Calculated properties

With GGA-PBEsol, we obtain for Mo3Al4 in I4/mmm, No. 139 a volume of 15.0 Å³/atom.
Calculations on UV2 in Fd-3m, No. 227 ([001] axis strained uniaxially by +1.5%) with GGA-PBEsol yield a volume of 15.6 Å³/atom.
With r²SCAN, we obtain for TeSe in P6_3mc, No. 186 a volume of 45.5 Å³/atom.
In experiments on C8H19AlCl2N2 (P21), the volume is 9.81 Å³/atom (100 K, diffraction). With HSE06+D3, we obtain for C8H19AlCl2N2 in P21 a volume of 9.5 Å³/atom.
With HSE, we obtain for TlGaO2 in Ima2, No. 46 a volume of 15.9 Å³/atom.
With MACE-MPA-0 (machine-learned potential), we obtain for Hf7TiC2N2 in Pmm2, No. 25 a volume of 15.6 Å³/atom.
Calculations on ZnSiSe in P3m1, No. 156 with r²SCAN yield a volume of 18.4 Å³/atom.
Calculations on UNi4Al in F-43m, No. 216 ((001)-plane biaxial strain: +2%) with GGA-PBEsol yield a volume of 13.3 Å³/atom.
With LDA, we obtain for Mn2Ga2Si in P-3m1, No. 164 ((0001)-plane biaxial strain: -2%) a volume of 12.9 Å³/atom.
With LDA, we obtain for RbIrS2 in P-3m1, No. 164 a volume of 20.4 Å³/atom.
With GGA-PBEsol, we obtain for BaSrMg2Ag2 in Cmcm, No. 63 a volume of 28.8 Å³/atom.
Calculations on K2RuCl6 in P-3m1 with GAM yield a volume of 27.3 Å³/atom.
With r²SCAN, we obtain for PbHgS2 in P3m1, No. 156 a volume of 30.5 Å³/atom.
Calculations on SrSnTi2O6 in R3, No. 146 with GGA-PBEsol yield a volume of 13.9 Å³/atom.
Calculations on GaBN2 in P-6m2, No. 187 (pressure: 4 GPa) with LDA yield a volume of 11.0 Å³/atom.
Measurements on unstrained Gd2O3 (Ia-3) find a volume of 15.80 Å³/atom (293 K, diffraction). Calculations on A-type Gd2O3 ((10-10)-plane biaxial strain: +0.5%) with SOGGA11 yield a volume of 14.4 Å³/atom.
With rev-vdW-DF2, we obtain for TiSOCl6 in P-1, No. 2 ((001)-plane biaxial strain: -2%) a volume of 23.7 Å³/atom.
With MACE-MPA-0 (machine-learned potential), we obtain for MgLa2O4 in Cmce a volume of 14.0 Å³/atom.
Calculations on SrCaCr2O8 in I-4m2, No. 119 with CAM-B3LYP+SOC yield a volume of 14.6 Å³/atom.
With HSE, we obtain for NbV2Si in Ama2, No. 40 ((100)-plane biaxial strain: +0.5%) a volume of 14.0 Å³/atom.
Experimentally, Pt3In (Pm-3m) has a volume of 15.86 Å³/atom (diffraction). Calculations on Pt3In in I4/mmm, No. 139 with SevenNet-0 (machine-learned potential) (remark: doubtful: it relaxed to a cell whose proportions differ from the given one's by over 8%) yield a volume of 16.8 Å³/atom.
With r²SCAN, we obtain for ScHf2As in Cmcm, No. 63 a volume of 20.5 Å³/atom.
Calculations on ordered TiCl1.5Br1.5 in Amm2, No. 38 ((010)-plane biaxial strain: +1.5%) with rev-vdW-DF2 yield a volume of 26.4 Å³/atom.
With MACE-MPA-0 (machine-learned potential), we obtain for Co4RuNi in P-6m2, No. 187 a volume of 11.5 Å³/atom.